First-principles data

Crystal & Symmetry & Case & Theory & Result & observed \\
\hline
Fe2CoPd2Ni3 & C2/m & - & EAM (force field) & modulus of rigidity (Hill average) 52.37 GPa; E_Hill 140.8 GPa; Poisson's ratio (Voigt–Reuss–Hill average) 0.344; longitudinal sound speed in the polycrystalline material 4.835 km s⁻¹; polycrystalline shear wave velocity 2.358 km s⁻¹; elastic-constant Debye temperature TD 341.4 K & - \\
rock-salt silver iodide & - & - & PBEsol & modulus of rigidity (Hill average) 14.01 GPa; E_Hill 38.24 GPa; C11 74.11 GPa; C12 33.54 GPa; C44 10.90 GPa & AgI (wurtzite, P63mc): shear modulus 4.39 GPa (298 K, Hill average of measured single-crystal constants, ultrasonic pulse); AgI (β, P63mc): Young's modulus 12 GPa \\
cubic SnTiO3 & Pm-3m & - & LDA & modulus of rigidity (Hill average) 98.24 GPa; E_Hill 254.1 GPa; C11 348.7 GPa; C12 133.2 GPa; C44 92.37 GPa & - \\
cubic magnesium germanide & - & cell parameters taken from Mg2Si & LDA & modulus of rigidity (Hill average) 48.61 GPa; E_Hill 114.6 GPa; C11 123.7 GPa; C12 27.29 GPa; C44 48.88 GPa; Poisson's ratio (Voigt–Reuss–Hill average) 0.179 & unstrained Mg2Ge (Fm-3m): shear modulus 46.8 GPa (Voigt average from measured stiffnesses), C11 117.9 GPa, C12 23 GPa (single crystal, 298 K, adiabatic), C44 46.5 GPa (sound velocities) \\
zinc-blende lithium bromide & - & - & PBEsol & modulus of rigidity (Hill average) 6.15 GPa; E_Hill 16.81 GPa; C11 25.36 GPa; C12 18.58 GPa; C44 9.17 GPa & LiBr (NaCl structure, Fm-3m): Young's modulus 37.67 GPa (polycrystal, 298 K, Voigt-Reuss-Hill average of single-crystal constants, from single-crystal elastic constants); LiBr (rock salt, Fm-3m): shear modulus 15.06 GPa (295 K, Hill average of single-crystal elastic constants, ultrasonic pulse) \\
Co3RuSi8 & Cmmm & - & PET-OMat-S (machine-learned potential) & modulus of rigidity (Hill average) 56.86 GPa; E_Hill 153.2 GPa & - \\
KMnAs & P4/nmm & - & r2SCAN & modulus of rigidity (Hill average) 20.86 GPa; E_Hill 50.76 GPa; largest single-site spin moment (m_max) 4.033 Bohr magnetons; Poisson's ratio (Voigt–Reuss–Hill average) 0.216; longitudinal sound speed in the polycrystalline material 3.904 km s⁻¹ & ordered moment 4.03 μB (powder, for Mn, 14 K, neutron diffraction) \\
AgNi4Co3 & P2/m & - & EAM (force field) & modulus of rigidity (Hill average) 54.07 GPa; E_Hill 144.5 GPa; Poisson's ratio (Voigt–Reuss–Hill average) 0.336; longitudinal sound speed in the polycrystalline material 4.925 km s⁻¹; polycrystalline shear wave velocity 2.445 km s⁻¹; elastic-constant Debye temperature TD 357.6 K & - \\